First-principles data

Task: estimate the DFT (PBEsol) result for rutile magnesium difluoride (P4₂/mnm, No. 136).
Answer: atomic volume 11.0 Å3/atom
When it is measured, the volume is 10.88 Å³/atom (diffraction).

Task: estimate the DFT (PBEsol) result for N5 Sc3 Y2 (C2/m, No. 12) (ε_[100] = +1.5%, uniaxial).
Answer: cell parameter a 11.01 Å, b-axis lattice constant 3.270 Å, length of lattice vector c 8.056 Å, ρ_calc 5.061 g cm⁻³, nearest-neighbor distance averaged over all atoms 2.246 Å and shortest center-to-vertex distance in the Y coordination polyhedron 2.331 Å